{"compound": "ZrInZn2", "space_group": "I-4m2", "method": "HISS", "average volume per atom [Å3/atom]": 19}
{"compound": "Ta2NbMoP4", "space_group": "P3m1", "method": "vdW-DF3-opt1", "average volume per atom [Å3/atom]": 15}
{"compound": "InKSi₂O₆", "space_group": "#15", "method": "DFT-HSE06", "average volume per atom [Å3/atom]": 12}
{"compound": "antifluorite dilithium telluride", "system": "-1% biaxial strain in the (001) plane", "method": "DFT-PBEsol", "average volume per atom [Å3/atom]": 22, "measured": "unstrained Li2Te (Fm-3m): volume 22.93 Å³/atom (diffraction)"}
{"compound": "YLaK₂O₄", "space_group": "#10", "method": "DFT-HSE06", "average volume per atom [Å3/atom]": 17}
{"compound": "In₂ScCu₃O₆", "space_group": "#12", "method": "DFT (LDA)", "average volume per atom [Å3/atom]": 13}
{"compound": "HfSr₂S₄", "space_group": "#139", "method": "DFT-PBEsol", "average volume per atom [Å3/atom]": 25}
{"compound": "GaGeSb", "space_group": "#166", "method": "DFT-r2SCAN", "average volume per atom [Å3/atom]": 27}
{"compound": "NaCd2InS4", "space_group": "I-42m", "method": "ωB97X", "average volume per atom [Å3/atom]": 26}
{"compound": "HgPb3Se3Te", "space_group": "R3m", "method": "DFT-r2SCAN", "average volume per atom [Å3/atom]": 32}
{"compound": "ZnBaOSe", "space_group": "#156", "method": "DFT-HSE06", "average volume per atom [Å3/atom]": 23}
{"compound": "C₅Si₃", "space_group": "#6", "method": "MACE-MPA-0 (machine-learned potential)", "average volume per atom [Å3/atom]": 9}